Computed values

Q: What does r²SCAN give for Ba2CuSi2O7 (space group P-421m) (at a pressure of 4 GPa)?
A: The V/N is 14.7 A^3/atom.
Measurements on Ba2CuSi2O7 (P-421m) at ambient pressure find a volume of 15.19 Å³/atom (diffraction).